{"formula": "YSc2In3", "sg": "P4/mmm", "xc": "vdW-DF-cx", "computed band gap Eg [eV]": 0.00}
{"formula": "CuMnAs", "sg": "P4/nmm", "case": "-1% (001) biaxial strain", "xc": "PBEsol+DMFT", "remark": "not the ground state", "computed band gap Eg [eV]": 0.00}
{"formula": "In2AlAs3", "sg": "P63mc", "xc": "PBEsol", "computed band gap Eg [eV]": 0.20}
{"formula": "r-BS", "sg": "R-3m", "xc": "r2SCAN+rVV10", "computed band gap Eg [eV]": 2.23, "observed": "band gap 3.1 eV (rhombohedral layered r-BS, powder, 300 K, UV-visible absorption spectroscopy)"}
{"formula": "InBY4Sb6", "sg": "Cm", "xc": "HISS", "computed band gap Eg [eV]": 0.00}
{"formula": "Se", "sg": "C2/m", "case": "P = 4 GPa", "xc": "vdW-DF", "computed band gap Eg [eV]": 0.00, "observed": "Se (phase not stated) at ambient pressure: band gap 1.86 eV (single crystal, indirect)"}
{"formula": "BiSb3S6", "sg": "Cm", "case": "P = 1.5 GPa", "xc": "optB86b-vdW", "computed band gap Eg [eV]": 0.41}
{"formula": "Sn2Ge2Se3Te", "sg": "Pm", "xc": "DSH+SOC", "computed band gap Eg [eV]": 0.61}
{"formula": "K2LuTlI6", "sg": "R3", "xc": "PBEsol", "computed band gap Eg [eV]": 3.02}
{"formula": "Au2SbSn", "sg": "Pm", "xc": "HLE17", "computed band gap Eg [eV]": 0.00}
{"formula": "LiNbOsSn", "sg": "F-43m", "xc": "M11", "computed band gap Eg [eV]": 5.29}
{"formula": "Mg6Pd2Al", "sg": "P-3m1", "xc": "PBEsol", "computed band gap Eg [eV]": 0.00}
{"formula": "Rb2BiIO6", "sg": "Fm-3m", "xc": "GW (G0W0 from HSE06)", "computed band gap Eg [eV]": 3.05}
{"formula": "epsilon1-Cu3Ge", "sg": "Pmmn", "case": "+3% biaxial strain in the (010) plane", "xc": "HSE06", "computed band gap Eg [eV]": 0.00}
{"formula": "Sc2Te", "sg": "P-3m1", "xc": "HSE06", "computed band gap Eg [eV]": 0.00}
{"formula": "K2HSI", "sg": "P21/m", "xc": "DD-RSH-CAM", "computed band gap Eg [eV]": 6.36}
{"formula": "PbAl2S4", "sg": "I422", "xc": "PBEsol", "computed band gap Eg [eV]": 2.09}
{"formula": "BaLaZn2In2", "sg": "P-3m1", "xc": "HSE12", "computed band gap Eg [eV]": 0.00}
{"formula": "C2H6Zn", "sg": "P21/c", "case": "P = 1 GPa", "xc": "GLLB-SC", "computed band gap Eg [eV]": 7.08}
{"formula": "CdSnSb2", "sg": "I-42d", "case": "-2.4% (100) biaxial strain", "xc": "HSE06", "computed band gap Eg [eV]": 0.22}
{"formula": "MoGe", "sg": "P213", "xc": "LDA", "computed band gap Eg [eV]": 0.00}
{"formula": "monoclinic As2Se3", "case": "+1.5% (010) biaxial strain", "xc": "rVV10", "computed band gap Eg [eV]": 1.04, "observed": "unstrained As2Se3 (monoclinic, P21/c): optical gap 2.0 eV (single crystal, 10 K, direct-transition fit to absorption edge)"}
{"formula": "BeZnPbTe3", "sg": "Cc", "case": "on the lattice of BeZnCdTe3", "xc": "HSE06", "computed band gap Eg [eV]": 0.96}
{"formula": "SnS2", "sg": "I4/mcm", "case": "cell parameters taken from PbS2", "xc": "HSE06", "computed band gap Eg [eV]": 0.00, "observed": "unstrained SnS2 (CdI2 type, berndtite, P-3m1): band gap 2.2 eV"}